{"formula": "Cs₂AgCl₃", "sg": "Pnma, no. 62", "xc": "r2SCAN+rVV10", "V/N [Å³/atom]": 33.7, "experimental value": "volume 34.51 Å³/atom (diffraction)"}
{"formula": "BaCeAc3O7", "sg": "R3m", "xc": "r2SCAN", "V/N [Å³/atom]": 18.3}